Simulation summary

MgTiRhIn (F-43m) / DD-r2SCANH / computed direct band gap: 1.464 eV
MgBaAsBr (#129), (110) biaxial strain, ε = -2% / HSE06 / computed direct band gap: 1.919 eV / energy relative to the unstrained structure: 5.393 meV per atom / mean biaxial stress (tension positive): -1.519 GPa
SnSTe (#24) / DD-RSH-CAM+SOC / computed direct band gap: 2.260 eV
methane (CH$_4$) (#217), at p = 1.5 GPa / LDA / computed direct band gap: 7.719 eV
BaB2PbO6 (R-3) / HSE06 / computed direct band gap: 4.230 eV
H$_3$BOF$_4$ (#2), at p = 3 GPa / HSE06+D3(BJ) / computed direct band gap: 10.69 eV
ZrTiS4 (P-3m1) / MGGAC / computed direct band gap: 0.871 eV
BiGaO3 (Cm) / r2SCAN / computed direct band gap: 3.448 eV
Si7Ge9 (P3m1) / GW (G₀W₀@r2SCAN) / computed direct band gap: 1.031 eV
ZnTeO$_4$ (#13), under biaxial strain of +3.6% in the (010) plane, other dimensions fixed / optB88-vdW / computed direct band gap: 0.871 eV
cesium lead bromide (CsPbBr$_3$) (#63), (010) biaxial strain, ε = +3.6% / HISS+SOC / computed direct band gap: 3.055 eV
GaAl3N4 (P3m1), at 10 GPa / HSEsol / computed direct band gap: 5.034 eV; vs experimental value: Al0.75Ga0.25N (alloy, wurtzite, P63mc): band gap = 5.25 eV (film, 300 K, deep-UV photoluminescence)